First-principles data

[HSE06+D3(BJ)] CaCl2 [Fm-3m], +3% biaxial strain in the (001) plane, other dimensions held: calculated smallest direct gap = 6.180 eV; vs experiment: unstrained CaCl2 (Pnnm): band gap 10.5 eV (single crystal, XPS and quantum yield)
[PBE] Ga-jadeite (NaGaSi2O6), +2.25% uniaxial strain along [010]: lattice constant a = 9.683 Å, lattice constant b = 9.029 Å, lattice constant c = 5.323 Å, density = 3.679 g/cm³, mean distance to the nearest neighbour = 1.743 Å, shortest distance from Ga to its first shell of neighbours = 1.956 Å; vs experiment: NaGaSi2O6 (clinopyroxene (beta, low-density form), C2/c): a = 9.553, b = 8.698, c = 5.268 Å (single crystal, 295 K, single-crystal XRD, on the paper's own axes)
[PBE] LaLuAl2O6 [R32], +1% biaxial strain in the (0001) plane: volume = 10.8 Å³/atom
[PBE] vesignieite BaH2Cu3V2O10 [C2/m], +2% biaxial strain in the (010) plane: volume = 12.2 Å³/atom; vs experiment: unstrained BaH2Cu3V2O10 (C2/m): volume 11.64 Å³/atom (diffraction)
[r2SCAN] barium zirconium tin oxide Ba3ZrSn2O9 [Cmmm] (remark: doubtful): hole mass (harmonic mean over directions) = 1.169 m_e
[PBEsol] ordered Mg0.6Zn0.4O [I4/mmm] (remark: without LO-TO splitting): top optical phonon = 608 cm-1
[PBE] Ta-Ti-Co compound Ta2TiCo9 [P-3m1], +1.2% uniaxial strain along [0001]: volume = 11.9 Å³/atom
[GFN1-xTB (tight binding)] SnGeSi4 [Imm2], -2.25% biaxial strain in the (001) plane: lowest optical phonon at the zone centre (negative if imaginary) = 46.85 cm⁻¹
[rev-vdW-DF2] PbGeSSe [Pm], +2.4% biaxial strain in the (001) plane: lattice constant a = 4.489 Å, lattice constant b = 4.137 Å, lattice constant c = 11.22 Å, density = 6.227 g/cm³, mean distance to the nearest neighbour = 2.643 Å, shortest distance from Se to its first shell of neighbours = 2.604 Å
[PBE] IrNi2Cu2Al5 [Cm], +2% biaxial strain in the (001) plane: volume = 14.3 Å³/atom
[PBE] Nb-Fe-Co compound Nb3FeCo8 [P63mc]: net moment = 0.60 μB/atom
[PBEsol] chromium molybdenum oxide CrMoO6 [Pmm2]: density of states within about 0.2 eV of the Fermi level = 0.172 states/eV per atom